Computed values

When the BaMnP$_2$Se$_8$(10$\bar{1}$0) surface in P$\bar{3}$, trigonal (10.5 Å thick layer) is calculated with r2SCAN+rVV10, the computed band gap is 0.33 eV.

When Sc$_4$SiGeO$_{10}$ in I$\bar{4}$m2, tetragonal is calculated with DFT-HSE06, the computed band gap is 4.58 eV.

When Na$_3$GaH$_6$ in Fm$\bar{3}$m, cubic is calculated with GW (G0W0@HSE06), the computed band gap is 3.32 eV.

We ran DFT-HSE06 on the In$_3$Sb$_2$(10$\bar{1}$0) surface in P$\bar{3}$m1, trigonal (8.5 Å thick layer) and found that its computed band gap is 0.00 eV.

We ran DFT-r2SCAN on a (100) film of Ca$_2$Pd$_2$Cu (~7 Å thick, indexed on the ordered crystal's axes, outermost Ca replaced by Sr) and found that its computed band gap is 0.00 eV.

When Co$_2$CuAl$_3$ in P4/mmm, tetragonal is calculated with DFT (LDA), the computed band gap is 0.00 eV.

Measurements on CdSe0.6Te0.4 (hexagonal, P63mc) find a band gap of 1.55 eV (film, optical absorption). When the Cd$_5$Se$_3$Te$_2$(100) surface in I$\bar{4}$m2, tetragonal (6.6 Å thick layer) is calculated with DFT-r2SCAN, the computed band gap is 1.63 eV.

When TaNbRh$_6$Co$_6$Al$_2$ in Imm2, orthorhombic is calculated with DFT-HSE06, the computed band gap is 0.00 eV.

We ran WC on CdMg2HgS3Se in Amm2 and found that its computed band gap is 1.09 eV.

We ran DFT-PBEsol on CrAl$_8$ in I4/mmm, tetragonal and found that its computed band gap is 0.00 eV.

When SrCa$_2$As$_2$P in Amm2, orthorhombic is calculated with DFT-HSE06, the computed band gap is 0.64 eV.

We ran HSE06+D3 on a sheet of RhTeBr in P2$_1$/m, monoclinic (layer number N = 1) and found that its computed band gap is 1.28 eV.